Simulation summary

tetragonal cadmium magnesium selenide (Cd2MgSe3) [I-4m2]; LDA (remark: doubtful: it includes the strain energy of another functional's geometry); formation enthalpy -0.74 eV per atom
cubic intermetallic KIn3 [Fm-3m]; PBEsol; formation enthalpy -0.03 eV per atom
trigonal barium lead titanium oxide (Ba2PbTi3O9) [P3m1]; revPBE; formation enthalpy -2.78 eV per atom
gamma-TiAl [P4/mmm]; PBEsol (remark: doubtful: it includes the strain energy of another functional's geometry); formation enthalpy -0.42 eV per atom; vs measured: formation enthalpy = -72.7 kJ/mol
rhombohedral niobium vanadium molybdenum oxide (Nb2VMoO6) [R3]; PBEsol; formation enthalpy -2.23 eV per atom
monoclinic intermetallic TiTaNbAl9 [Cm]; r²SCAN+rVV10 (remark: doubtful: it includes the strain energy of another functional's geometry); formation enthalpy -0.43 eV per atom
orthorhombic Cu2GeSe3; SevenNet-l3i5 (machine-learned potential); formation enthalpy -0.25 eV per atom; vs measured: formation enthalpy = -174.5 kJ/mol (298 K, EMF)
orthorhombic Li2GeO3 [Cmc21]; PBE+D3(BJ) (remark: doubtful: it includes the strain energy of another functional's geometry); formation enthalpy -1.99 eV per atom
monoclinic HfZr3C2N2 [Cm]; PBEsol (remark: doubtful: it includes the strain energy of another functional's geometry); formation enthalpy -1.50 eV per atom
monoclinic titanium tin sulfide (TiSnS4) [P2/m], two-dimensional crystal, 1L; PBE+D3(BJ); formation enthalpy -0.82 eV per atom
Cs3Sb2I9 [P-3m1]; PBEsol; formation enthalpy -1.28 eV per atom
ilmenite NiTiO3 [R-3]; r2SCAN (remark: not the ground state); formation enthalpy -2.48 eV per atom; vs measured: formation enthalpy = -1202.4 kJ/mol (298 K)
gamma′-NbCo3; MACE-MPA-0 (machine-learned potential); formation enthalpy -0.15 eV per atom; vs measured: NbCo3 (phase not stated): formation enthalpy = -14.1 kcal/mol (298 K)
rhombohedral lanthanum yttrium oxide (La3YO6) [R-3]; revPBE (remark: doubtful: it includes the strain energy of another functional's geometry); formation enthalpy -3.33 eV per atom
monoclinic tungsten molybdenum telluride (WMoTe4) [Pm]; PET-MAD-S 1.6 (machine-learned potential) (remark: doubtful: it includes the strain energy of another functional's geometry); formation enthalpy -0.18 eV per atom
SbBN2 [R3m]; PBEsol; formation enthalpy 0.24 eV per atom
WReCo2P2 [Pmn21]; SevenNet-l3i5 (machine-learned potential); formation enthalpy -0.45 eV per atom
monoclinic GeHfSiO6 [P2]; SevenNet-l3i5 (machine-learned potential); formation enthalpy -2.56 eV per atom
rhombohedral indium gallium aluminum phosphide (In2GaAl2P5) [R3m]; PET-MAD-S 1.6 (machine-learned potential); formation enthalpy -0.52 eV per atom
monoclinic GeHfSn2Si2N8 [Pm]; PBE; formation enthalpy -0.52 eV per atom
orthorhombic gallium aluminum antimonide (Ga4AlSb5) [Imm2]; PET-OMat-S (machine-learned potential); formation enthalpy -0.14 eV per atom
orthorhombic BiSbCl8 [Immm]; PET-OMat-S (machine-learned potential) (remark: doubtful: it includes the strain energy of another functional's geometry); formation enthalpy -0.89 eV per atom
orthorhombic copper indium sulfide (CuInS2) [Ama2]; SevenNet-0+D3(BJ) (machine-learned potential); formation enthalpy -0.52 eV per atom; vs measured: CuInS2 (I-42d): formation enthalpy = -222 kJ/mol (give or take 0.034, from 902 to 1,110 K, by Knudsen-cell mass spectrometry)
cubic tin silicide (Sn3Si5) [P-43m]; PBEsol; formation enthalpy 0.13 eV per atom
InAl3AsPSb2 [Pmm2]; PBE; formation enthalpy -0.26 eV per atom
Pb2SnSe3 [Immm]; PBE (remark: doubtful: it includes the strain energy of another functional's geometry); formation enthalpy -0.52 eV per atom
HfZrO4 [P21/m]; LAK (remark: doubtful: it includes the strain energy of another functional's geometry); formation enthalpy -3.85 eV per atom
tetragonal intermetallic MnFeNi2Pt4 [I4/mmm]; PBEsol; formation enthalpy -0.24 eV per atom
rhombohedral cadmium zinc sulfide (CdZn4S5) [R3m]; PBEsol; formation enthalpy -0.77 eV per atom
monoclinic silver indium iodide (AgInI4) [P2/m], two-dimensional crystal, 1L; PBE+D3; formation enthalpy -0.66 eV per atom
α-Ti3O5; PBEsol; formation enthalpy -3.03 eV per atom; vs measured: Ti3O5 (C2/m): formation enthalpy = -2443 kJ/mol, or -3.165 eV/atom (298 K)
pyrite-type AuSb2; PBE; formation enthalpy -0.08 eV per atom; vs measured: formation enthalpy = -0.06723 eV/atom (298 K)